alpha-CoC4N6: calculated and measured properties

Volume: expt.: 14.16 Å³/atom (123 K, diffraction) | calculated: r2SCAN meta-GGA 14.27 Å³/atom